crystal & symmetry & system & observed & theory & result \\
\hline
tetragonal IrLu$_5$Pb$_2$ & I4/mcm & - & - & r²SCAN & formation energy -0.71 eV per atom \\
LiNbO3-type lead nickelate & - & - & - & GGA-PBE & bulk modulus 117 GPa \\
triclinic FGaLiO$_4$P & P$\bar{1}$ & - & - & r²SCAN & density 3.80 g/cm³; energy above competing phases -5 meV/atom; cohesive energy 5.04 eV/atom \\
orthorhombic AsRu$_2$Si & Pmn2$_1$ & - & - & r²SCAN & density 8.95 g/cm³; cohesive energy 5.49 eV/atom; states at Fermi level 0.313 per eV per atom \\
monoclinic Br$_6$Cr$_2$CsRb & Pc & - & - & r2SCAN+rVV10 & largest atomic moment 3.52 μB; magnetisation 0.00 T; lead of parallel spins over the best other order -2.4 meV per magnetic atom \\
hexagonal EuGa$_2$ & P6$_3$/mmc & - & - & r²SCAN & bulk modulus 53 GPa \\
orthorhombic BeNiW & Cmcm & - & - & r²SCAN & volume 11.1 Å³ per atom \\
Na2O & Fm-3m & - & volume = 14.25 Å³/atom (diffraction) & GGA-PBE & volume 14.6 Å³ per atom \\
tetragonal BaRh$_6$Sb$_4$ & I4mm & - & - & r²SCAN & density 9.16 g/cm³; cohesive energy 4.46 eV/atom; states at Fermi level 0.81 per eV per atom \\
monoclinic BiP$_2$S$_6$Tl & P2$_1$ & - & - & r2SCAN+rVV10 & net magnetic moment 0.00 μB per atom \\
CdFe2O4 & R3m & - & - & r2SCAN+U & net magnetic moment 0.71 μB per atom \\
orthorhombic O$_4$Pb$_2$Ti & Imm2 & - & - & vdW-DF-cx & volume 14.3 Å³ per atom \\
orthorhombic AlGe$_2$HO$_6$ & Pnma & gap: G0W0, wavelength: 589, thickness: 500 & - & r2SCAN with independent particles and G0W0's gap, at 589 nm & refractive index at 589 nm, if that lies below the direct gap 1.80; birefringence at 589 nm, if that lies below the direct gap 0.048 \\
tetragonal CuLiS & P4/nmm & - & CuLiS (phase not stated): optical gap = 2.5 eV (assuming forbidden direct transition, sputtered film, optical transmission and reflection) & HSE & theoretical band gap 2.56 eV \\
U2PtC2 & I4/mmm & - & - & r²SCAN & net magnetic moment 0.65 μB per atom \\
orthorhombic Li$_3$Ni$_2$Sb$_3$Y$_2$ & Imm2 & no spin & - & r²SCAN & theoretical band gap 0.00 eV \\
tetragonal BeCl$_4$CsCu & I$\bar{4}$ & - & - & GGA-PBE & theoretical least direct gap 2.83 eV \\
monoclinic cesium thorate (Cs$_2$ThO$_3$) & C2/m & - & - & r2SCAN+rVV10 & net magnetic moment 0.00 μB per atom \\
LiMoO2 & F-43m & - & - & HSEsol & volume 8.7 Å³ per atom \\
rhombohedral Cs$_3$Sb$_2$Te$_3$ & R3 & - & - & HSE & theoretical band gap 2.07 eV \\
CuMn2Sn2O6(OH)4 & P21/c & - & - & PBE0 & largest atomic moment 3.31 μB; magnetisation 0.00 T \\
La2O2(OH)F & P1 & - & - & r2SCAN+rVV10 & net magnetic moment 0.00 μB per atom \\
orthorhombic B$_2$IrW$_2$ & Immm & - & - & r²SCAN & volume 11.3 Å³ per atom \\
orthorhombic H$_3$PdTa$_3$ & Pmma & - & - & GGA-PBE & net magnetic moment 0.00 μB per atom \\